In the lab, Te (P3121) shows a = 4.45 Å (hex).
Q: What does LDA give for trigonal Te?
A: The lattice constant a is 4.275 Å and the lattice constant c is 5.926 Å.

Experiment gives B4C (R-3m) a refractive index of 3.19 (at 18500 nm).
Task: estimate the RPBE result for rhombohedral B<sub>4</sub>C (remark: of the electrons alone, at long wavelengths).
Answer: refractive index 2.88 and birefringence 0.304

As measured, TiNiSn (F-43m) has a = 5.93 Å (half-Heusler, powder).
Task: estimate the optB86b-vdW result for half-Heusler TiNiSn.
Answer: lattice constant a 5.906 Å

Measurements on TlSbS2 (P-1) find a band gap of 1.42 eV (thermal gap, conductivity vs temperature).
Q: What does mBJ give for weissbergite (TlSbS<sub>2</sub>) (structure relaxed with r2SCAN+rVV10)?
A: The calculated band gap is 1.70 eV.

Task: estimate the r2SCANh result for Nb<sub>3</sub>Au [Pm-3n].
Answer: formation energy -0.14 eV per atom

Task: estimate the r2SCAN0 result for antifluorite K<sub>2</sub>O.
Answer: calculated least direct gap 4.66 eV

In experiments on KInS2 (C2/c), the volume is 27.91 Å³/atom (diffraction).
Q: What does PBE give for KInS<sub>2</sub> [C2/c]?
A: The volume is 29.4 Å³ per atom.

In experiments on RbCu2VS4 (Ama2), a = 7.382, b = 18.187, c = 5.413 Å (293 K, diffraction, on the paper's own axes).
Q: What does r2SCAN give for RbCu<sub>2</sub>VS<sub>4</sub> [Ama2]?
A: The lattice constant a is 7.420 Å, the lattice constant b is 18.442 Å and the lattice constant c is 5.402 Å.

Experiment gives KBr (Fm-3m) a bulk modulus of 14.9 GPa (298 K, adiabatic, from single-crystal elastic constants, ultrasonic).
Q: What does PBEsol give for NaCl-type KBr?
A: The bulk modulus is 15 GPa.

Experiment gives BiFeO3 (R3c) a bulk modulus of 100 GPa (powder, synchrotron XRD in a diamond anvil cell at room temperature).
Q: What does revPBE+D3, Reuss's bound, as under hydrostatic pressure give for rhombohedral BiFeO<sub>3</sub> [R3c]?
A: The bulk modulus is 103 GPa.

Q: What does r2SCAN+D4 give for A15 Cr<sub>3</sub>Si?
A: The bulk modulus is 161 GPa.

When LiH (Fm-3m) is measured, the formation enthalpy is -21.34 kcal/mol (298 K, reaction calorimetry with water).
Task: estimate the PBE result for LiH [Fm-3m].
Answer: formation energy -0.42 eV per atom

Experimentally, ScCu (Pm-3m) has a volume of 17.26 Å³/atom (diffraction).
Task: estimate the PBEsol result for CsCl-type ScCu.
Answer: volume 16.5 Å³ per atom

In the lab, RbBO2 (R-3c) shows a volume of 16.12 Å³/atom (293 K, diffraction).
Task: estimate the PET-OMat (a learned potential that was trained on PBE), at its own relaxed structure and not DFT's result for RbBO<sub>2</sub> [R-3c].
Answer: volume 17.1 Å³ per atom

When KI (Fm-3m) is measured, the band gap is 6.0 eV (rocksalt).
Task: estimate the CAM-B3LYP result for KI [Fm-3m] (structure relaxed with r2SCAN+rVV10).
Answer: calculated band gap 7.73 eV

Task: estimate the PBE0 result for EuMnO3 [Pnma].
Answer: calculated least direct gap 2.97 eV

Experiment gives SrGa2S4 (Fddd) a band gap of 4.4 eV (orthorhombic).
Task: estimate the HSE06+D3 result for SrGa<sub>2</sub>S<sub>4</sub> [Fddd].
Answer: calculated band gap 3.97 eV

As measured, CrAs (Pnma) has an ordered moment of 1.7 μB (orthorhombic MnP-type, powder, for Cr, neutron diffraction).
Task: estimate the RPBE result for MnP-type CrAs.
Answer: spin moment of Cr 2.51 μB and spin moment of As 0.08 μB

In the lab, Ru (P63/mmc) shows a = 2.706 Å (hexagonal close-packed).
Q: What does BLYP give for hcp Ru [P63/mmc]?
A: The lattice constant a is 2.767 Å and the lattice constant c is 4.351 Å.

Task: estimate the r2SCAN+rVV10 result for Cs2PdSe8 [I41/acd].
Answer: volume 32.8 Å³ per atom

When NdPt2 (Fd-3m) is measured, a = 7.694 Å (C15 Cu2Mg type).
Task: estimate the AM05 result for NdPt<sub>2</sub> [Fd-3m].
Answer: lattice constant a 7.681 Å

Measurements on LiCl (Fm-3m) find a = 5.13 Å (rock-salt (B1), 298 K).
Q: What does AM05 give for rock-salt LiCl?
A: The lattice constant a is 5.121 Å.

When NiSi (Pnma) is measured, the Young's modulus is 132 GPa (average for polycrystalline thin film).
Task: estimate the RPBE result for MnP-type NiSi [Pnma].
Answer: isotropic shear modulus 73.9 GPa, isotropic Young's modulus 192 GPa, isotropic Poisson's ratio 0.297, elastic constant C11 254 GPa, elastic constant C12 154 GPa and elastic constant C13 85.7 GPa

Experiment gives K4Ge(P2S6)2 (C2/c) a volume of 25.91 Å³/atom (293 K, diffraction).
Q: What does AM05 give for K<sub>4</sub>Ge(P<sub>2</sub>S<sub>6</sub>)<sub>2</sub> [C2/c]?
A: The volume is 28.5 Å³ per atom.